Computed values

PBEsol predicts that L10 FePd (P4/mmm) (spins alternating (001) planes) has an average volume per atom of 13 Å^3/atom.

PBE gives W<sub>3</sub>RuN<sub>4</sub> (P3m1, #156) an average volume per atom of 12 Å^3/atom.

MACE-MPA-0 (machine-learned potential) predicts that GeCSi<sub>2</sub>O<sub>8</sub> (C2, #5) has an average volume per atom of 13 Å^3/atom.

PBE predicts that ordered Si<sub>0.75</sub>Ge<sub>0.25</sub>O<sub>2</sub> (P4/mmm, #123) has an average volume per atom of 8 Å^3/atom.

Measurements on LiCl (Fm-3m) find a volume of 17.00 Å³/atom (diffraction). SevenNet-l3i5 (machine-learned potential) gives rock-salt LiCl (Fm-3m, #225) an average volume per atom of 17 Å^3/atom.

PBEsol gives RuPdNi<sub>2</sub>Ge<sub>4</sub> (Pm, #6) an average volume per atom of 14 Å^3/atom.

PBEsol gives InAlO<sub>3</sub> (R3, #146) (+0.75% biaxial strain in the (0001) plane) an average volume per atom of 11 Å^3/atom.

EAM (force field) gives W<sub>2</sub>Ag (Fmmm, #69) an average volume per atom of 17 Å^3/atom.